Calculations on tetragonal CFe6NiZn (#119) with r2SCAN yield a max. atomic moment of 2.63 Bohr magnetons, a saturation magnetisation μ_0M_s of 1.87 T, a magnitude of the spin polarization at the Fermi level of 67 % and an energy gain of the FM state over the most stable alternative spin configuration of 105 meV per magnetic atom. Calculations on cubic MnN3Th (#221) with r2SCAN yield a max. atomic moment of 2.12 Bohr magnetons, a saturation magnetisation μ_0M_s of 0.00 T, a magnitude of the spin polarization at the Fermi level of 0.0 % and an energy gain of the FM state over the most stable alternative spin configuration of -139.3 meV per magnetic atom. Calculations on orthorhombic CsF9Fe2Mn (#65) with r2SCAN yield a max. atomic moment of 3.93 Bohr magnetons, a saturation magnetisation μ_0M_s of 0.30 T, a magnitude of the spin polarization at the Fermi level of 100 % and an energy gain of the FM state over the most stable alternative spin configuration of -64 meV per magnetic atom. With PBE, we obtain for monoclinic KO4V2 (#11) a max. atomic moment of 1.13 Bohr magnetons, a saturation magnetisation μ_0M_s of 0.37 T, a magnitude of the spin polarization at the Fermi level of 100 % and an energy gain of the FM state over the most stable alternative spin configuration of 0.0 meV per magnetic atom. With r²SCAN+U, we obtain for tetragonal CoO2Sr (#122) a max. atomic moment of 2.47 Bohr magnetons, a saturation magnetisation μ_0M_s of 0.00 T and an energy gain of the FM state over the most stable alternative spin configuration of -12.2 meV per magnetic atom. With HSE06, we obtain for tetragonal Mn4NaO8 (#84) a max. atomic moment of 3.25 Bohr magnetons, a saturation magnetisation μ_0M_s of 0.00 T and an energy gain of the FM state over the most stable alternative spin configuration of -27 meV per magnetic atom. Calculations on cubic Cl6RbSc2 (#227) with r2SCAN yield a max. atomic moment of 0.35 Bohr magnetons, a saturation magnetisation μ_0M_s of 0.04 T, a magnitude of the spin polarization at the Fermi level of 100 % and an energy gain of the FM state over the most stable alternative spin configuration of 6 meV per magnetic atom. With r2SCAN, we obtain for tetragonal FeHMn4 (#87) a max. atomic moment of 3.17 Bohr magnetons, a saturation magnetisation μ_0M_s of 0.00 T, a magnitude of the spin polarization at the Fermi level of 0.0 % and an energy gain of the FM state over the most stable alternative spin configuration of -174 meV per magnetic atom. Calculations on double perovskite Ca2CoO6Re with PBE yield a max. atomic moment of 2.12 Bohr magnetons, a saturation magnetisation μ_0M_s of 0.00 T and an energy gain of the FM state over the most stable alternative spin configuration of -19 meV per magnetic atom. With r²SCAN+U, we obtain for tetragonal BaFeNd2O5 (#140) (remark: 4f moments left out) a max. atomic moment of 3.22 Bohr magnetons, a saturation magnetisation μ_0M_s of 0.00 T and an energy gain of the FM state over the most stable alternative spin configuration of -9 meV per magnetic atom. Calculations on cubic MnSc2Se4 (#227) with r²SCAN+rVV10 yield a max. atomic moment of 4.28 Bohr magnetons, a saturation magnetisation μ_0M_s of 0.00 T and an energy gain of the FM state over the most stable alternative spin configuration of -5 meV per magnetic atom. In the lab, MnSc2Se4 (Fd-3m) shows an ordered moment of 3.57 μB (for Mn, 1.25 K, neutron powder diffraction) and a saturation moment per atom of 0.6786 μB (single crystal, in a saturating field, 0.5 K, pulsed-field magnetization to 23 T). With r2SCAN, we obtain for orthorhombic Cl4MnRb2 (#55) a max. atomic moment of 4.41 Bohr magnetons, a saturation magnetisation μ_0M_s of 0.00 T and an energy gain of the FM state over the most stable alternative spin configuration of -3 meV per magnetic atom. In the lab, Cl4MnRb2 (tetragonal, I4/mmm) shows an ordered moment of 4.4 μB (for Mn, 4.2 K). With r2SCAN, we obtain for tetragonal CoSiW (#91) a max. atomic moment of 0.87 Bohr magnetons, a saturation magnetisation μ_0M_s of 0.30 T, a magnitude of the spin polarization at the Fermi level of 31 % and an energy gain of the FM state over the most stable alternative spin configuration of 24 meV per magnetic atom. Calculations on orthorhombic F4FeK (#25) with HSE06 yield a max. atomic moment of 4.05 Bohr magnetons, a saturation magnetisation μ_0M_s of 0.21 T and an energy gain of the FM state over the most stable alternative spin configuration of -70.7 meV per magnetic atom. With r2SCAN, we obtain for orthorhombic As4Fe6Ge2Na5 (#35) a max. atomic moment of 2.95 Bohr magnetons and an energy gain of the FM state over the most stable alternative spin configuration of -133.2 meV per magnetic atom. With r2SCAN, we obtain for orthorhombic CuFeMnO4 (#74) a max. atomic moment of 3.55 Bohr magnetons, a saturation magnetisation μ_0M_s of 0.00 T and an energy gain of the FM state over the most stable alternative spin configuration of -113 meV per magnetic atom. Calculations on cubic CrF3Mg (#221) with r2SCAN yield a max. atomic moment of 4.40 Bohr magnetons, a saturation magnetisation μ_0M_s of 0.97 T, a magnitude of the spin polarization at the Fermi level of 100 % and an energy gain of the FM state over the most stable alternative spin configuration of 11 meV per magnetic atom. With HSE06, we obtain for RaOs2O6 (Fd-3m) a max. atomic moment of 1.31 Bohr magnetons and a saturation magnetisation μ_0M_s of 0.00 T. Calculations on cubic Be4CrV (#216) with r2SCAN yield a max. atomic moment of 2.25 Bohr magnetons, a saturation magnetisation μ_0M_s of 0.15 T and a magnitude of the spin polarization at the Fermi level of 27 %. Calculations on CsCu2F7 (Cmmm) with r2SCAN yield a max. atomic moment of 1.09 Bohr magnetons, a saturation magnetisation μ_0M_s of 0.00 T and an energy gain of the FM state over the most stable alternative spin configuration of -305 meV per magnetic atom. Calculations on CuPdO2 (I4122) with r2SCAN yield a max. atomic moment of 0.59 Bohr magnetons, a saturation magnetisation μ_0M_s of 0.00 T and an energy gain of the FM state over the most stable alternative spin configuration of -36.2 meV per magnetic atom. With r2SCAN, we obtain for orthorhombic Cu4NiO5 (#59) a max. atomic moment of 1.57 Bohr magnetons, a saturation magnetisation μ_0M_s of 0.00 T and an energy gain of the FM state over the most stable alternative spin configuration of -94 meV per magnetic atom. With HSE06+D3, we obtain for orthorhombic LiO6OsW (#60) a max. atomic moment of 1.25 Bohr magnetons and a saturation magnetisation μ_0M_s of 0.00 T. Calculations on tetragonal Br6IrK2 (#87) with r²SCAN+rVV10 yield a max. atomic moment of 0.48 Bohr magnetons, a saturation magnetisation μ_0M_s of 0.00 T and an energy gain of the FM state over the most stable alternative spin configuration of -21 meV per magnetic atom.